First-principles data

formula  space group  case  lab value  method  remark  result
VPt  P4/mmm  -  volume 14.08 Å³/atom (diffraction)  r2SCAN meta-GGA  -  mean atomic volume 14.0 Å^3/atom
tetragonal CoPtNi2  No. 119  neutral cobalt vacancy, calculated in a cell of 32 atoms  -  r²SCAN+rVV10  doubtful: the cells may be in different spin or electronic states, so their differences needn't come from the stated change  DOS near E_F (about ±0.4 eV) 0.891 states/eV per atom; spin polarization P close to the Fermi level -68.72 %; total magnetization of the cell 30.44 Bohr magnetons; maximum local spin moment 2.164 Bohr magnetons